Computed values

Crystal; Space group; Case; Method; Remark; Result; experiment
KLuF4 (11-20) surface; R-3m, #166; film 7.8 angstroms in thickness; PBEsol; doubtful; ionization potential 7.11 eV; -
MoH; P4_2/mmc, #131; substitutional F on the H site, x_F = 6.25%; PBEsol; -; density of states within about 0.4 eV of the Fermi energy 0.561 states/eV per atom; -
CrMoCN; P3m1; (11-20) surface, 4.2 Å film; MACE-MPA-0 (machine-learned potential); -; E_surf 2.15 J m⁻²; -
tetragonal PbTiO3; P4mm, #99; -; PBEsol+U; -; "theoretical largest energy gap near the Fermi level 2.029 eV; theoretical energy of the lowest unoccupied state relative to the highest occupied state 2.029 eV"; -
Ca2Si2As2PBr3; Cm; -; PBEsol; -; ΔE_f -0.70 eV/atom; -
L12 PtFe3; Pm-3m; -; MACE-MPA-0 (machine-learned potential); -; ΔE_f -0.07 eV/atom; -
KSbS2; C2/c; -; r2SCAN+rVV10; -; theoretical smallest direct gap 1.896 eV; band gap 1.67 eV (polycrystal, 300 K, database entry flagged as not calculated)
tetrataenite (NiFe); -; (110) facet, film 3.5 angstroms in thickness; WC; -; total magnetic moment per atom 1.79 μ_B/atom; -
rhombohedral In2O3; -; -; PBEsol+D3(BJ); -; mean atomic volume 12.8 Å³/atom; volume 12.61 Å³/atom (diffraction)
PdNi (10-10) surface; R-3m, #166; film 4.7 angstroms in thickness; PBE; -; theoretical bandgap energy 0.00 eV; -
Li2CdSiGe2; R3m; neutral Ge-on-Si antisite, 24-atom cell, from the pure elements; r²SCAN; doubtful: it includes the strain energy of another functional's geometry; defect formation enthalpy ΔH_f -0.29 eV; -
GaAlNP (010) surface; Cm, #8; film 5.2 angstroms in thickness; PBEsol; -; electron affinity (EA) 4.00 eV; -
beta-Ge3N4; P63/m; (0001) surface, 7.7 Å film; PBEsol; -; ionization potential 5.98 eV; -
GaAlP2 (100) surface; Pmn2_1, #31; film 5.8 angstroms in thickness; LDA; -; E_surf 1.00 J m⁻²; -
ScTaGa2Si2; C2, #5; -; PET-OMAD-S (machine-learned potential); without LO-TO splitting; highest-frequency Γ mode without LO–TO splitting 352 cm^-1; -
Ga3AsSb2; I-4m2; (100) surface, 4.2 Å film; LDA; -; electron affinity (EA) 4.31 eV; -
CoGa2O4; I41/amd; Sb substituting for Co, 1 in 4; PBE+U; doubtful: the moment doesn't fit the electron count, so bands are partly filled on this k-mesh; "net spin magnetic moment per cell 2.578 Bohr magnetons; highest spin magnetic moment among all atomic sites 2.614 Bohr magnetons"; -
AlB3N4; P-43m, #215; -; PBEsol; -; ΔE_f -1.12 eV/atom; -
Si4GeC3; P-43m; Al substituting for Si, 25% Al; PBE; doubtful: the average over energy may be far from the value at the Fermi level itself, and can even change the other way; density of states within about 0.4 eV of the Fermi energy 0.230 states/eV per atom; -
ZrSn3Se7S; Cm, #8; -; r2SCAN+D3(BJ); -; ΔE_f -0.70 eV/atom; -
HfZr2N3 (10-10) surface; P-3m1, #164; film 8.3 angstroms in thickness; PBEsol; -; E_surf 2.89 J m⁻²; -
TaWS2Se2; P3m1, #156; substitutional Nb on the Ta site, substituted fraction x = 1/4; PBE+D3(BJ); -; "a 3.289 angstrom; cell length c 12.38 angstrom; avg. dopant–NN distance (6 neighbors) 2.518 angstrom; relative variation of the volume per atom -0.131 %"; -
Ti4Al2CN; P-3m1, #164; -; PBE; -; mean atomic volume 13.6 Å³/atom; -
HfZrTiN3 (11-20) surface; P3m1, #156; film 4.7 angstroms in thickness; r²SCAN; -; theoretical bandgap energy 0.00 eV; -